Formula; Symmetry; System; Theory; Result; measured
Ga3P2As; P3m1, no. 156; -; PBE; "density ρ 4.400 g cm⁻³; mean nearest-neighbour distance 2.398 angstrom; lattice parameter along the a axis 3.948 angstrom; cell parameter along the c axis 9.672 angstrom; mean distance between the gallium site and the 4 closest atoms 2.418 angstrom"; -
AgBiO2 (silver bismuth oxide); P4mm, no. 99; -; PBE+D3(BJ); "density ρ 9.525 g cm⁻³; mean nearest-neighbour distance 2.293 angstrom; lattice parameter along the a axis 4.080 angstrom; cell parameter along the c axis 3.653 angstrom; mean distance between the silver site and the 4 closest atoms 2.342 angstrom"; -
BaRu2P2 (barium ruthenium phosphide); I4/mmm, no. 139; -; PBEsol; "density ρ 6.929 g cm⁻³; mean nearest-neighbour distance 2.522 angstrom; lattice parameter along the a axis 4.015 angstrom; cell parameter along the c axis 11.93 angstrom; mean distance between the ruthenium site and the 4 closest atoms 2.306 angstrom"; -
YScAl2O6 (yttrium scandium aluminum oxide); I-42m, no. 121; -; PBE; "density ρ 4.734 g cm⁻³; mean nearest-neighbour distance 1.953 angstrom; lattice parameter along the a axis 5.206 angstrom; cell parameter along the c axis 7.348 angstrom"; -
ordered PbI0.25Br1.75; Cm, no. 8; -; r2SCAN; "density ρ 5.478 g cm⁻³; mean nearest-neighbour distance 3.052 angstrom; lattice parameter along the a axis 13.88 angstrom; b 9.113 angstrom; cell parameter along the c axis 9.930 angstrom; β (conventional cell) 133.0 °"; -
intermetallic MoIr; R-3m, no. 166; -; PBE; "density ρ 15.89 g cm⁻³; mean nearest-neighbour distance 2.760 angstrom; lattice parameter along the a axis 2.760 angstrom; cell parameter along the c axis 13.70 angstrom; mean distance between the iridium site and the 12 closest atoms 2.772 angstrom"; -
AuSbTe2; P3m1, no. 156; -; PBEsol; "density ρ 6.905 g cm⁻³; mean nearest-neighbour distance 2.768 angstrom; lattice parameter along the a axis 4.564 angstrom; mean distance between the antimony site and the 4 closest atoms 2.996 angstrom"; -
K2NiF4-type rubidium tetrafluorozincate; -; -; PBEsol; "density ρ 4.471 g cm⁻³; mean nearest-neighbour distance 2.252 angstrom; lattice parameter along the a axis 4.135 angstrom; cell parameter along the c axis 13.57 angstrom; mean distance between the zinc site and the 6 closest atoms 2.049 angstrom"; a = 4.104, c = 13.28 Å (K2NiF4 type)
ordered Rb3P0.5As0.5; P-6m2, no. 187; -; PBE; "density ρ 2.946 g cm⁻³; mean nearest-neighbour distance 3.527 angstrom; lattice parameter along the a axis 6.115 angstrom; cell parameter along the c axis 10.77 angstrom; average Rb-site bond length (first coordination sphere) 3.868 angstrom"; -
zinc-blende HgSe; F-43m; +0.75% biaxial strain in the (001) plane; r2SCAN; "density ρ 7.830 g cm⁻³; mean nearest-neighbour distance 2.680 angstrom; minimum first-shell coordination distance d_min of Hg 2.680 angstrom; longest Hg bond length in the first coordination shell 2.680 angstrom; strain perpendicular to the (001) plane -1.183 %"; unstrained HgSe (zincblende, F-43m): density 8.24 g/cm³ (calculated from unit cell)
Ni2CuSn; Pmm2; -; PBEsol; "density ρ 9.711 g cm⁻³; mean nearest-neighbour distance 2.569 angstrom; lattice parameter along the a axis 4.245 angstrom; b 5.246 angstrom; cell parameter along the c axis 4.602 angstrom; mean distance between the nickel site and the 12 closest atoms 2.624 angstrom"; -
ordered Zn0.25Cd0.75O; P-43m, no. 215; under biaxial strain of +0.5% in the (001) plane; PBE; "density ρ 6.211 g cm⁻³; mean nearest-neighbour distance 2.090 angstrom; minimum first-shell coordination distance d_min of O 2.013 angstrom; longest O bond length in the first coordination shell 2.219 angstrom; strain perpendicular to the (001) plane -0.834 %"; -
pyrite-type zinc diselenide; -; uniaxial strain ∥ [110]: -3%; PBEsol; "density ρ 6.171 g cm⁻³; mean nearest-neighbour distance 2.445 angstrom; minimum first-shell coordination distance d_min of Zn 2.577 angstrom; longest Zn bond length in the first coordination shell 2.661 angstrom; avg. transverse strain εT 0.925 %"; -
InAuO (indium gold oxide); P4_222, no. 93; -; r2SCAN; "density ρ 8.771 g cm⁻³; mean nearest-neighbour distance 2.124 angstrom; lattice parameter along the a axis 7.379 angstrom; cell parameter along the c axis 4.559 angstrom"; -
strontium acetylide-II; -; -; PBEsol; "density ρ 3.317 g cm⁻³; mean nearest-neighbour distance 1.751 angstrom; lattice parameter along the a axis 6.949 angstrom; b 4.368 angstrom; cell parameter along the c axis 7.728 angstrom; β (conventional cell) 107.6 °"; "a = 7.045, b = 4.468, c = 7.684 Å (powder X-ray diffraction, on the paper's own axes); SrC2 (tetragonal, I4/mmm): density 3.2 g/cm³"
Ti2HfCN2; Immm, no. 71; -; PBEsol; "density ρ 8.454 g cm⁻³; mean nearest-neighbour distance 2.159 angstrom"; -
HfGeTi2Se8; Pmm2; -; r2SCAN+rVV10; "density ρ 5.549 g cm⁻³; mean nearest-neighbour distance 2.507 angstrom; lattice parameter along the a axis 3.597 angstrom; b 5.154 angstrom; cell parameter along the c axis 15.80 angstrom; average Se-site bond length (first coordination sphere) 2.554 angstrom"; -
Pd; Fm-3m; -; PBE; "density ρ 11.55 g cm⁻³; mean nearest-neighbour distance 2.786 angstrom; lattice parameter along the a axis 3.940 angstrom; mean distance between the palladium site and the 12 closest atoms 2.786 angstrom"; density 12.02 g/cm³ (wrought metal), a = 3.89 Å (fcc, 298 K)
B2 ruthenium monoaluminide; -; -; PBEsol; "density ρ 8.030 g cm⁻³; mean nearest-neighbour distance 2.581 angstrom; lattice parameter along the a axis 2.981 angstrom; mean distance between the ruthenium site and the 8 closest atoms 2.581 angstrom"; density 7.87 g/cm³ (CsCl type (B2), theoretical density), a = 2.992 Å (diffraction)
LiBiSe3 (lithium bismuth selenide); R-3c, no. 167; -; PBE; "density ρ 5.817 g cm⁻³; mean nearest-neighbour distance 2.554 angstrom; lattice parameter along the a axis 7.748 angstrom; cell parameter along the c axis 14.92 angstrom; mean distance between the selenium site and the 3 closest atoms 2.769 angstrom"; -
strontium nitride fluoride (Sr2NF); R-3m, no. 166; -; PBE; "density ρ 4.440 g cm⁻³; mean nearest-neighbour distance 2.641 angstrom; lattice parameter along the a axis 3.795 angstrom; cell parameter along the c axis 18.74 angstrom; mean distance between the fluorine site and the 6 closest atoms 2.802 angstrom"; -
Au2BC2; I4/mmm, no. 139; -; PBE; "density ρ 9.782 g cm⁻³; mean nearest-neighbour distance 1.775 angstrom; lattice parameter along the a axis 3.123 angstrom; cell parameter along the c axis 14.92 angstrom; mean distance between the gold site and the 5 closest atoms 2.359 angstrom"; -
Sr2PbNbO6 (strontium lead niobium oxide); P4/mmm, no. 123; -; r2SCAN; "density ρ 6.417 g cm⁻³; mean nearest-neighbour distance 2.213 angstrom; lattice parameter along the a axis 4.180 angstrom; cell parameter along the c axis 8.461 angstrom; mean distance between the lead site and the 6 closest atoms 2.164 angstrom"; -
TaHfWC3 (tantalum hafnium tungsten carbide); Imm2, no. 44; -; PBE; "density ρ 14.18 g cm⁻³; mean nearest-neighbour distance 2.228 angstrom; lattice parameter along the a axis 3.168 angstrom; b 4.491 angstrom; cell parameter along the c axis 9.540 angstrom; mean distance between the hafnium site and the 6 closest atoms 2.262 angstrom"; -
WSn2; P6222; -; PBE; "density ρ 11.73 g cm⁻³; mean nearest-neighbour distance 2.922 angstrom; lattice parameter along the a axis 5.242 angstrom; cell parameter along the c axis 7.517 angstrom; mean distance between the tin site and the 10 closest atoms 2.988 angstrom"; -
SnS2; Fd-3m; -1% uniaxial strain along [110]; r2SCAN; "density ρ 4.298 g cm⁻³; mean nearest-neighbour distance 2.572 angstrom; minimum first-shell coordination distance d_min of S 2.569 angstrom; longest S bond length in the first coordination shell 2.582 angstrom; avg. transverse strain εT 0.217 %"; unstrained SnS2 (berndtite, P-3m1): density 4.5 g/cm³ (synthetic)
NbVN2 (niobium vanadium nitride); P-6m2, no. 187; -; PBEsol; "density ρ 7.464 g cm⁻³; mean nearest-neighbour distance 2.110 angstrom"; -
Mg14SiSb; Amm2, no. 38; -; PBE; "density ρ 2.278 g cm⁻³; mean nearest-neighbour distance 3.090 angstrom; lattice parameter along the a axis 10.18 angstrom; b 6.426 angstrom; cell parameter along the c axis 10.93 angstrom; mean distance between the antimony site and the 12 closest atoms 3.156 angstrom"; -
NaPtGe3 (sodium platinum germanide); I4mm, no. 107; -; PBEsol; "density ρ 7.367 g cm⁻³; mean nearest-neighbour distance 2.626 angstrom; lattice parameter along the a axis 4.350 angstrom; cell parameter along the c axis 10.39 angstrom; mean distance between the sodium site and the 17 closest atoms 3.380 angstrom"; -
V2Ta3C5 (vanadium tantalum carbide); C2/m, no. 12; -; r2SCAN; "density ρ 11.25 g cm⁻³; mean nearest-neighbour distance 2.135 angstrom; lattice parameter along the a axis 9.736 angstrom; b 4.372 angstrom; cell parameter along the c axis 6.886 angstrom; β (conventional cell) 134.8 °"; -
Re3As2S3; P-62m, no. 189; -; PBEsol; "density ρ 10.58 g cm⁻³; mean nearest-neighbour distance 2.415 angstrom; lattice parameter along the a axis 6.943 angstrom; cell parameter along the c axis 3.026 angstrom; mean distance between the arsenic site and the 14 closest atoms 2.834 angstrom"; -
Co2Ni2GeSi; P-6m2, no. 187; -; PBE; "density ρ 8.235 g cm⁻³; mean nearest-neighbour distance 2.339 angstrom; lattice parameter along the a axis 3.940 angstrom; cell parameter along the c axis 5.038 angstrom; mean distance between the cobalt site and the 14 closest atoms 2.589 angstrom"; -